Computed values

CaYPt₂ (P4/mmm) by DFT-r2SCAN => B0 88 GPa
La₂ScZrN₄ (P3̄m1) by DFT-r2SCAN => B0 171 GPa
NaSrPd₄Si₄ (Cmmm) by DFT-r2SCAN => B0 100 GPa
Pa2CBr (R-3m) by r2SCAN+rVV10 => B0 105 GPa
La₂OTe₂ (Pnma) by DFT-r2SCAN => B0 48 GPa
LaTaNi2Si2 (P-3m1) by DFT-r2SCAN => B0 133 GPa
AcPdIn (Pnma) by DFT-r2SCAN => B0 72 GPa
CaGd₃N₄ (Pm3̄m) by DFT-r2SCAN => B0 143 GPa
Ga₂S₃ (I4̄) by DFT-r2SCAN => B0 41 GPa; vs observed: Ga2S3 (Cc): bulk modulus = 49 GPa (powder, high-pressure X-ray diffraction data of Lai et al.)
AgCoP2S6 (C2) by r2SCAN+rVV10 => B0 39 GPa
α-Na₂MoO₄ by r2SCAN+U+rVV10 => B0 64 GPa
Li₂AlNbO₄ (P6₃/mmc) by DFT-r2SCAN => B0 161 GPa
LiTlO₂ (I4₁/amd) by r2SCAN+rVV10 => B0 93 GPa
MoGa₂ (Fddd) by r2SCAN+rVV10 => B0 166 GPa
Mo₂SnB₂ (I4̄m2) by DFT-r2SCAN => B0 136 GPa
Lu2ZnSe4 (P63mc) by DFT-r2SCAN => B0 62 GPa